{"compound": "Cr3Si-type trimolybdenum silicide", "method": "DFT-PBEsol", "computed bandgap [eV]": 0.00, "observed": "band gap 0 eV (a metal, no gap)"}